Al4Ge9O26Si [No. 2] by r²SCAN+rVV10 => cell volume per atom 9 Å3/atom
Cr3Ir2KS8 [No. 12] by r²SCAN => cell volume per atom 19 Å3/atom
Ir2KSb2 [No. 129] by r²SCAN+rVV10 => cell volume per atom 22 Å3/atom
ReIrGa5Si [C2/m] by r²SCAN => cell volume per atom 18 Å3/atom
Br2NbTe2 [No. 12] by r²SCAN+D4 => cell volume per atom 30 Å3/atom
Be7Cu16Ge8PbTe32 [No. 81] by PBEsol => cell volume per atom 26 Å3/atom
BaCaGe [No. 62] by r²SCAN => cell volume per atom 33 Å3/atom
H4N2Zn [No. 217] by r²SCAN => cell volume per atom 12 Å3/atom [observed: H4N2Zn (I41/acd): volume = 8.73 Å³/atom (diffraction)]
CaCd3ClHHg3O7 [No. 12] by r²SCAN+rVV10 => cell volume per atom 15 Å3/atom
In2RbSe6Y3 [No. 2] by r²SCAN+rVV10 => cell volume per atom 29 Å3/atom
Cd4Na6O26S6 [No. 143] by r²SCAN => cell volume per atom 12 Å3/atom
AgAu2Sc3O6 [Cmcm] by HSE06 => cell volume per atom 14 Å3/atom
orthorhombic Ag2CrO4 by r²SCAN => cell volume per atom 14 Å3/atom [observed: volume = 13.99 Å³/atom (diffraction)]
alphaII-O5PV by r²SCAN+D4 => cell volume per atom 11 Å3/atom [observed: O5PV (Pnma): volume = 11.87 Å³/atom (diffraction)]
Li9B6As [P63/mcm] by r²SCAN+rVV10 => cell volume per atom 12 Å3/atom
Au4BaRb2 [No. 122] by r²SCAN => cell volume per atom 35 Å3/atom
N-wollastonite (YSiO2N) [C2/c] by r²SCAN => cell volume per atom 13 Å3/atom [observed: YSiO2N (Cmcm): volume = 12.95 Å³/atom (diffraction)]
AlKN3Pa [No. 63] by r²SCAN => cell volume per atom 18 Å3/atom
Cs3F13K2Mg4 [No. 139] by r²SCAN+rVV10 => cell volume per atom 15 Å3/atom
Tl4Ca8FeTiTa10O39 [P1] by r²SCAN => cell volume per atom 14 Å3/atom
NaPd4Si4Sr [No. 99] by r²SCAN => cell volume per atom 18 Å3/atom
defect chalcopyrite Ga2HgS4 by r²SCAN => cell volume per atom 23 Å3/atom [observed: volume = 22.21 Å³/atom (diffraction)]
RhPt5Ge2 [P-1] by r²SCAN => cell volume per atom 15 Å3/atom
CoGeSc [No. 129] by r²SCAN => cell volume per atom 16 Å3/atom